Calculated properties

orthorhombic NbTlSe3 [P212121] was studied in r2SCAN+rVV10, where its V/N equals 26 A^3/atom.
orthorhombic PtMnO4 [P21212] was studied in r2SCAN+U, where its V/N equals 10 A^3/atom.
Measurements on NbON (P21/c) find a volume of 10.65 Å³/atom (diffraction). Within SCAN, NbON [I41md] is found to have a V/N of 13 A^3/atom.
tetragonal Ni2Na4Si23 [P42/mmc] was studied in HSE, where its V/N equals 18 A^3/atom.